DFT results

strontium calcium thallium oxide (SrCa2Tl4O9) (#155) | MACE-MPA-0+D3(BJ) (machine-learned potential) | average volume per atom: 15.5 A^3/atom
AgCuTeO4 (#82) | rVV10 | average volume per atom: 15.4 A^3/atom
γ′-Ni3Al (Pm-3m), +1% biaxial strain in the (001) plane | PET-OMat-S (machine-learned potential) | average volume per atom: 11.3 A^3/atom
WAu5 intermetallic (#65) | TM | average volume per atom: 16.9 A^3/atom
W2RuCo3 (R-3m) | DFT-PBEsol | average volume per atom: 12.4 A^3/atom
InGa7Te2Se6 (#156), pressurized to 6 GPa | rev-vdW-DF2 | average volume per atom: 23.4 A^3/atom
Nb5Te4 (I4/m), +3% uniaxial strain along [001] | DFT-r2SCAN | average volume per atom: 22.5 A^3/atom [experiment: unstrained Nb5Te4 (I4/m): volume 21.63 Å³/atom (diffraction)]
Nb2Re2S5Te3 (#156) | BEEF-vdW | average volume per atom: 21.7 A^3/atom
Al4CO4 (Cmc21), +0.5% uniaxial strain along [001] | DFT-r2SCAN | average volume per atom: 12.4 A^3/atom [experiment: unstrained Al4CO4 (Cmc21): volume 12.46 Å³/atom (diffraction)]
strontium scandium oxide (Sr3Sc2O7) (#139), (001) in-plane biaxial strain of +1.5% | SOGGA | average volume per atom: 14.5 A^3/atom
NbRu2Ni3Al4 (P4mm) | DFT-PBEsol | average volume per atom: 12.9 A^3/atom
strontium aluminum zirconium oxide (SrAl2ZrO6) (#155) | r2SCAN+rVV10 | average volume per atom: 10.1 A^3/atom
magnesium lanthanum oxide (MgLa3O) (#221), ε_[001] = -2%, uniaxial | DFT-r2SCAN | average volume per atom: 26.6 A^3/atom
cadmium tin sulfide (CdSn2S3) (#139), atomic ordering with I4mm symmetry | rev-vdW-DF2 | average volume per atom: 23.4 A^3/atom
calcium copper mercury phosphide (Ca3Cu2Hg2P4) (#164) | vdW-DF2 | average volume per atom: 22.3 A^3/atom
BaSr2Hg4 intermetallic (#71), (001) in-plane biaxial strain of -1.5% | DFT-PBEsol | average volume per atom: 31.1 A^3/atom
GeSiC (I-4m2), -1.5% biaxial strain in the (001) plane | GFN1-xTB (tight binding) | average volume per atom: 14.8 A^3/atom
HfZrPt2Pd4 intermetallic (#123), (110) in-plane biaxial strain of -0.8% | DFT-r2SCAN | average volume per atom: 15.8 A^3/atom
rock-salt ScP (Fm-3m) | DFT-PBEsol | average volume per atom: 18.1 A^3/atom [experiment: volume 18.74 Å³/atom (diffraction)]
NaBiS2 (Fddd) | PET-MAD-S 1.6+D3(BJ) (machine-learned potential) | average volume per atom: 22.9 A^3/atom
niobium rhenium sulfide (Nb2ReS6) (#8) | r2SCAN+D3(BJ) | average volume per atom: 18.4 A^3/atom
La3Ni2Ge2 (Immm) | optPBE-vdW | average volume per atom: 24.0 A^3/atom
Fe4Ni3 intermetallic (#139) | DFT-PBEsol | average volume per atom: 10.8 A^3/atom
BaZn2 (Imma) | DFT-HSE06 | average volume per atom: 27.0 A^3/atom
Ta6AgAu intermetallic (#200) | DFT-r2SCAN | average volume per atom: 17.8 A^3/atom
Co2PtAl4 (C2/m), R-3m order with 100% unlike pairs | DFT-r2SCAN | average volume per atom: 13.4 A^3/atom
vanadium gold aluminum carbide (V4AuAlC2) (#187) | DFT (LDA) | average volume per atom: 11.6 A^3/atom
CrO2 (R3m) | rev-vdW-DF2 | average volume per atom: 9.6 A^3/atom [experiment: CrO2 (P42/mnm): volume 9.50 Å³/atom (diffraction)]
indium aluminum phosphide (In3Al2P5) (#12), (001) in-plane biaxial strain of +1.2% | DFT-PBEsol | average volume per atom: 18.8 A^3/atom
strontium platinum nickel oxide (Sr2PtNiO6) (#148), (11-20) in-plane biaxial strain of -1% | SevenNet-l3i5 (machine-learned potential) | average volume per atom: 12.7 A^3/atom
SnB2VO6 (#148), ε_[0001] = -2.4%, uniaxial | DFT-PBEsol | average volume per atom: 10.6 A^3/atom
Li3CdSc8Ni4 (I4/mmm) | DFT-PBEsol | average volume per atom: 18.2 A^3/atom